{"compound": "ordered GeSe0.8Te0.2", "space_group": "#139", "method": "DFT-r2SCAN", "enthalpy of formation [eV per atom]": -0.09}
{"compound": "C3IN", "space_group": "#11", "system": "under 3 GPa", "method": "HSE06+D3", "calculated band gap [eV]": 3.64}
{"compound": "Ni2Ti", "space_group": "#63", "system": "uniaxially strained by +1% along [010]", "method": "WC", "remark": "doubtful: the average over energy may be far from the value at the Fermi level itself, and can even change the other way", "density of states within about 0.2 eV of the Fermi energy [states/eV per atom]": 0.900}
{"compound": "Ti2HfZr3Ge2Si", "space_group": "#38", "method": "DFT-r2SCAN", "ρ [g/cm3]": 7.183, "⟨dNN⟩ [Å]": 2.689, "a-axis lattice constant [Å]": 3.772, "unit-cell parameter b [Å]": 12.32, "cell parameter along the c axis [Å]": 7.173, "average distance from Ti to its 12 nearest neighbors [Å]": 2.953}
{"compound": "LiRbS", "space_group": "#216", "method": "DFT-PBEsol", "lowest zone-centre optic mode frequency (negative when imaginary) [1/cm]": 119.8}
{"compound": "InAg2Pt", "space_group": "#119", "method": "SevenNet-0 (machine-learned potential)", "remark": "doubtful: it relaxed to a cell whose proportions differ from the given one's by over 8%", "bulk elastic modulus [GPa]": 117}
{"compound": "SnGaZr4N2", "space_group": "#187", "method": "DFT-r2SCAN", "density of states within about 0.2 eV of the Fermi energy [states/eV per atom]": 0.432}
{"compound": "PbSr4Te3Se2", "space_group": "#8", "method": "MACE-MPA-0 (machine-learned potential)", "vt (polycrystal) [km/s]": 2.091, "Debye temperature from elastic constants [K]": 211.4}
{"compound": "NaCl-type CdSe", "method": "DFT-r2SCAN", "highest zone-center phonon frequency of the computed cell [1/cm]": 158.2, "density of states within about 0.4 eV of the Fermi energy [states/eV per atom]": 0.297}
{"compound": "PbAu3Sr2", "space_group": "#166", "system": "fixed Sr2Au3Ge cell", "method": "r2SCAN+rVV10", "remark": "doubtful", "density of states within about 0.2 eV of the Fermi energy [states/eV per atom]": 0.370}
{"compound": "Hg4MgSTe4", "space_group": "#119", "method": "PET-OMat-S (machine-learned potential)", "cell volume per atom [Å3/atom]": 34.3}
{"compound": "CrYSi", "space_group": "#129", "method": "DFT-r2SCAN", "remark": "not the ground state; doubtful; without LO-TO splitting", "highest phonon wavenumber at q = 0 (without LO–TO splitting) [1/cm]": 387}
{"compound": "TeO2", "space_group": "C2/c", "method": "BEEF-vdW", "remark": "doubtful: it relaxed to a cell whose proportions differ from the given one's by over 8%", "calculated band gap [eV]": 2.61, "experimental value": "TeO2 (P41212): optical gap 3.69 eV (from a Tauc plot for an indirect gap, at room temperature, by diffuse reflectance, on a powder)"}
{"compound": "1T-PdS2", "space_group": "P-3m1", "system": "on the lattice of PdSe2", "method": "DFT (LDA)", "density of states within about 0.2 eV of the Fermi energy [states/eV per atom]": 0.354, "average band velocity magnitude at EF [10⁵ m/s]": 3.374}
{"compound": "Al3CuSc2", "space_group": "#8", "method": "DFT-r2SCAN", "density of states within about 0.2 eV of the Fermi energy [states/eV per atom]": 0.622, "orientationally averaged unscreened plasma frequency [eV]": 4.010, "direction-averaged ρλ [10⁻¹⁶ Ω m²]": 13.16}
{"compound": "Al3GaPAs3", "space_group": "#160", "method": "DFT-HSE06", "calculated band gap [eV]": 2.11}